Within r2SCAN+U+rVV10, FeTaO4 in #12 is found to have a formation enthalpy of -2.55 eV atom⁻¹.

ScMnInBi3 in #129 was studied in r2SCAN+rVV10, where its calculated density equals 8.34 g cm⁻³, its energy above the convex hull of competing phases equals 142 meV/atom, its E_coh equals 3.17 eV atom⁻¹ and its N(EF) equals 0.47 per eV per atom.

CaF2 in #189 was studied in DFT (r2SCAN), where its mean atomic volume equals 12.1 Å³ per atom. In experiments on CaF2 (Fm-3m), the volume is 13.59 Å³/atom (298 K, diffraction).

Within DFT (r2SCAN), CaZn2CoTe4 in #62 is found to have a calculated minimum direct energy gap of 1.02 eV.

Within DFT (r2SCAN), NaSr6Ni3O12 in #155 is found to have a G-modulus of 64 GPa and a modulus of elasticity of 162 GPa.

NiNbF8 in #2 was studied in r2SCAN+U+rVV10, where its formation enthalpy equals -2.72 eV atom⁻¹.

MnB in Cmcm was studied in DFT (r2SCAN), where its G-modulus equals 197 GPa and its modulus of elasticity equals 469 GPa.

InSe in I4/m was studied in DD-r2SCANH with spin-orbit coupling, where its calculated bandgap equals 2.31 eV. In the lab, InSe (layered bulk crystal, polytype not specified, R3m) shows a band gap of 1.35 eV (optical transmission).

Within DFT (r2SCAN), HfZr2C in #162 is found to have a magnetization M of 0.00 μ_B/atom.

Within r2SCAN+U, Cr(OH)Cl2 in C2/c is found to have a max. atomic moment of 2.46 μB, a μ0M of 0.41 T and an energy change from FM to the most stable non-FM ordering of 4.9 meV per magnetic atom.

NiGe2O5 in P-1 was studied in hybrid DFT (HSE06), where its mean atomic volume equals 10.1 Å³ per atom.

Within DFT (r2SCAN), EuTiCr3As5 in #156 is found to have a mean atomic volume of 18.7 Å³ per atom.